DFT results

At the SevenNet-0 (machine-learned potential) level, ordered Zr0.5Ti0.5CoNiZn in P-4m2 (remark: doubtful: the cell and its end members may not have kept one structure) shows a ΔH_mix relative to TiCoNiZn (I-4m2) and ZrCoNiZn (I-4m2) of -4.023 meV per atom.

At the vdW-DF-cx level, a HfNi6Ge6(10-11) slab in P6/mmm (7.6 Å slab) (remark: doubtful: it includes the strain energy of another functional's geometry) shows a specific surface energy of 1.63 J m-2.

According to HSE06, the (010) surface of CuNbO3 in P-1 (13.5 Å film) (remark: doubtful: it includes the strain energy of another functional's geometry) has a specific surface energy of 0.56 J m-2.

According to HSE12s+SOC, a NbMoO4(100) slab in I-4m2 (6.0 Å slab) has a computed band gap of 0.00 eV.

According to r2SCAN+D3(BJ)-ATM, Ca2Pd2TeSeO12 in C2 has a CBM effective mass of 2.76 m₀.

At the HSE06 level, a W3CrB4(100) slab in Imm2 (7.7 Å slab) (remark: doubtful: it includes the strain energy of another functional's geometry) shows a specific surface energy of 4.02 J m-2.

According to PBEsol, ordered Sr4Te1.5Se1.5 in C2/m has an atomic volume of 36.5 Å³/atom.

According to r2SCAN, a SrPtIn(001) slab in P213 (10.5 Å slab) has an E_vac − E_F of 3.56 eV.

At the r2SCAN+SOC level, the point defect Cd_{Nb} in WC-type niobium nitride in P-6m2 (1 out of 18) shows a density of states N(E) averaged over approximately E_F ± 0.4 eV of 0.205 states/eV per atom.

According to HSE06, the (111) surface of ceria (CeO2) in Fm-3m (15.6 Å slab) has a computed band gap of 3.57 eV. As measured, bulk CeO2 (fluorite, Fm-3m) has a band gap of 3.2 eV (single crystal, UV-visible absorption).

According to r2SCAN+rVV10, the neutral point defect V_{La} in Mg2LaZn4 in I4/mmm (28 atoms per supercell) has a density of states N(E) averaged over approximately E_F ± 0.4 eV of 0.306 states/eV per atom.

At the r2SCAN level, InSb3S6 in Cmc21 (remark: doubtful) shows an orientationally averaged effective hole mass (harmonic average) of 1.280 m₀.

According to BEEF-vdW, Br substituting for Se (site 1 of 2) in Hg2Zn3S3Se2 in R3m (1 in 8) (remark: doubtful: it includes the strain energy of another functional's geometry) has a ΔE_sub of -0.07 eV.

At the r2SCAN level, Ga2SSeTe in Cc shows an enthalpy of formation of -0.62 eV per atom.

At the PBEsol level, the (100) surface of Fe2Pd6Cu in Fmmm (3.9 Å film) shows a magnetic moment of 0.94 Bohr magnetons per atom.

At the PBEsol level, the (11-20) surface of zinc metasilicate (ZnSiO3) in R3m (11.0 Å slab) shows a computed band gap of 2.60 eV.

According to r2SCAN, TaCr2 in I41/amd has an atomic volume of 13.6 Å³/atom. When TaCr2 (P63/mmc) is measured, the volume is 14.11 Å³/atom (diffraction).

At the PBEsol level, a Mg3Zr4(0001) slab in P63/m (9.9 Å slab) shows a density of states N(E) averaged over approximately E_F ± 0.2 eV of 1.066 states/eV per atom.

According to LDA, bismuth telluride (Bi2Te3) in Pnma has a computed band gap of 0.50 eV. As measured, Bi2Te3 (rhombohedral tetradymite, R-3m) has a band gap of 0.15 eV (spectroscopy).

According to r2SCAN, the point defect Nb_{Ta} in Zr2TaMoC4 in P1 (1 out of 4) (remark: doubtful: the cells may differ in a second way, such as a distortion that only some of them made, so their differences needn't come from the stated change) has a density of states N(E) averaged over approximately E_F ± 0.4 eV of 0.321 states/eV per atom.

At the r2SCAN level, the neutral point defect Sc_{Y} (site 3 of 3) in Y3Sc2GaN6 in Cm (36 atoms per supercell) shows a computed largest gap near E_F of 1.141 eV and a computed E_gap (HOMO-LUMO) of 1.141 eV.

At the PBEsol level, Zr2N2O in C2/m shows an atomic volume of 13.7 Å³/atom.

At the HISS level, Ca2Au3Sn2 in C2/m shows a density of states N(E) averaged over approximately E_F ± 0.4 eV of 0.251 states/eV per atom.

At the HSE06 level, durangite (NaAlAsO4F) shows a computed largest gap near E_F of 5.918 eV and a computed E_gap (HOMO-LUMO) of 5.918 eV.